Li3TaSe2Te2 [Cmm2], +0.75% uniaxial strain along [010]
functional: PBEsol
ε(0): 4.8

dipotassium tellurate [I4̄2m]
functional: LDA
c33: 18.38 GPa
c44: 1.94 GPa
VRH Poisson's ratio: 0.431
longitudinal sound velocity vl (polycrystalline): 3.061 km s⁻¹
vt (polycrystal): 1.068 km s⁻¹
Debye temperature ΘD from the average sound velocity: 124.9 K

Bi₂MgF₁₂ [P1̄]
functional: vdW-DF2
formation energy per atom: -2.32 eV atom⁻¹

AlZn₂NaSe₃S [Cm]
functional: LDA
remark: doubtful
harmonic mean of the directional hole effective masses: 0.397 mₑ

Mg2AgInSe4 [I-42m], -0.75% biaxial strain in the (100) plane
functional: PBEsol
remark: doubtful
relative permittivity εr (electronic contribution, averaged over directions): 6.708
static refractive index n(0) averaged over directions: 2.590

rhombohedral barium titanium oxide [R3m], under biaxial strain of +0.8% in the (0001) plane
functional: PBEsol
V/N: 12.9 Å³ per atom
expt.: unstrained BaTiO3 (R3m): volume = 12.83 Å³/atom (diffraction)

InLi₂BS₄ [I4̄]
functional: DD-r2SCANH
calculated lowest direct bandgap: 4.835 eV

alpha-tungsten diphosphide, ε_[100] = +1.5%, uniaxial
functional: r2SCAN
density of states within about 0.2 eV of the Fermi energy: 0.279 states/eV per atom
strain energy: 3.923 meV per atom
stress along the uniaxial loading direction (positive for tension): 5.561 GPa

AlNaS₂ [I4̄m2]
functional: B3PW91
calculated VBM–CBM gap: 3.94 eV

AlIn₂BAs₄ [Amm2], under biaxial strain of +2.25% in the (001) plane
functional: N12
remark: without LO-TO splitting
highest phonon wavenumber at q = 0 (without LO–TO splitting): 513 1/cm

matlockite-type SrFBr [P4/nmm]
functional: r2SCAN
remark: without LO-TO splitting
highest phonon wavenumber at q = 0 (without LO–TO splitting): 294 1/cm

GeSSe [Cc]
functional: MS1
formation energy per atom: -0.31 eV atom⁻¹